Computed values

diamond (C), ε_biax = +1% in the (001) plane | LDA | energy relative to the unstrained cell: 3.808 meV/atom | mean in-plane stress, positive in tension: 10.94 GPa
Sc2O3 (R-3c), -2% uniaxial strain along [0001] | HSE06 | theoretical smallest direct gap: 6.154 eV [observed: unstrained Sc2O3 (Ia-3): band gap = 6.0 eV (approximate)]
ordered WGe0.25Si1.75 (Pm, No. 6) | r²SCAN | density of states within about 0.4 eV of the Fermi level: 0.114 states/eV per atom
Ir3Te5Se (Cm) | PET-OMat-S (machine-learned potential) | volume: 23.9 Å³/atom
spinel Co3O4, ε_biax = -3% in the (001) plane | PBE | volume: 9.2 Å³/atom [observed: unstrained Co3O4 (Fd-3m): volume = 9.43 Å³/atom (296 K, diffraction)]
Mg2YCAs (P4mm) | PET-OMAD-S (machine-learned potential) | shear modulus (Hill average): 52.41 GPa | Young's modulus (Hill average): 127.5 GPa | elastic constant C11: 176.0 GPa | elastic constant C12: 43.80 GPa | elastic constant C13: 51.38 GPa | elastic constant C33: 77.99 GPa
RuCo2NiSi8 (R3m, No. 160), -2% strain applied along the [0001] axis | MACE-MPA-0 (machine-learned potential) | energy relative to the unstrained cell: 2.856 meV/atom | uniaxial stress, positive in tension: -3.425 GPa
MgSeO4 (Cmcm, No. 63), ε_biax = -1.5% in the (001) plane | PBE | volume: 12.5 Å³/atom
AlCu (Pm-3m) | LAK | formation energy: -0.14 eV/atom [observed: AlCu (η2, C2/m): formation enthalpy = -39.9 kJ/mol, or -0.207 eV/atom]
HfZrBi2Br2, sheet | rVV10 | work function: 4.43 eV
Ge (Cmcm) | PBEsol | lowest optical phonon at the zone centre (negative if imaginary): 30.56 cm⁻¹
Cd5Hg3S7Se (R3m, No. 160), +1.5% strain applied along the [0001] axis | PBE | volume: 27.1 Å³/atom
NaLiNb2O6 (R3) | HSE06@PBE | theoretical band gap: 5.07 eV
TaNbCN (R3m, No. 160), ε_biax = +1.5% in the (11-20) plane | LDA | lattice constant c: 15.52 Å | density: 11.42 g/cm³ | mean distance to the nearest neighbour: 2.176 Å | shortest distance from Ta to its first shell of neighbours: 2.152 Å | longest distance from Ta to its first shell of neighbours: 2.271 Å | strain normal to the (11-20) plane: -0.940 %
Rb5MnSi2 (P6_3/mmc, No. 194) | PBE | volume: 43.6 Å³/atom
InGaAl2O6 (R3, No. 146), uniaxial strain ∥ [0001]: +1.6%, transverse dimensions constant | PBE | energy relative to the unstrained cell: 2.381 meV/atom | uniaxial stress, positive in tension: 4.943 GPa